DFT results

When yttrium orthoscandate (space group P3m1, #156) is calculated with SevenNet-l3i5 (machine-learned potential), the average volume per atom is 12.7 Å^3/atom.
When CrMoN2 (space group Pmm2) (-0.5% biaxial strain in the (001) plane) is calculated with SevenNet-0 (machine-learned potential), the average volume per atom is 9.4 Å^3/atom.
We ran PBE+D3(BJ) on CsO3Cl (space group R3m, #160) (+1.5% biaxial strain in the (11-20) plane) and found that its average volume per atom is 21.0 Å^3/atom. Experimentally, unstrained CsO3Cl (R3m) has a volume of 19.67 Å³/atom (298 K, diffraction).
We ran GGA-PBEsol on trinickel tellurate (space group R3, #146) and found that its average volume per atom is 10.2 Å^3/atom. In experiments on Ni3TeO6 (R3), the volume is 10.34 Å³/atom (diffraction).
We ran PET-OMat-S (machine-learned potential) on Ga2NAs (space group R3m, #160) and found that its average volume per atom is 17.3 Å^3/atom.
We ran PET-MAD-S 1.6 (machine-learned potential) on Si2C3 (space group R3m, #160) (at 3 GPa) and found that its average volume per atom is 9.4 Å^3/atom.
When cuprite (dicopper oxide) is calculated with GGA-PBEsol, the average volume per atom is 12.8 Å^3/atom. Experiment gives Cu2O (Pn-3m) a volume of 12.97 Å³/atom (diffraction).
We ran r²SCAN on TiNi2In (space group Fm-3m, #225) (+1.5% biaxial strain in the (001) plane) and found that its average volume per atom is 14.1 Å^3/atom.
When TiTa2Nb2N5 (space group C2/m) (+0.5% biaxial strain in the (001) plane) is calculated with SevenNet-l3i5 (machine-learned potential), the average volume per atom is 10.7 Å^3/atom.
When trisodium yttrium hexafluoride (space group Fm-3m, #225) is calculated with SCAN, the average volume per atom is 15.8 Å^3/atom.
When Pb4SnSe5 (space group I4/mmm, #139) (+1.2% biaxial strain in the (001) plane) is calculated with SevenNet-l3i5 (machine-learned potential), the average volume per atom is 30.3 Å^3/atom.
We ran PET-MAD-S 1.6 (machine-learned potential) on InGa4AsSb4 (space group R3m, #160) (+1% biaxial strain in the (11-20) plane) and found that its average volume per atom is 29.3 Å^3/atom.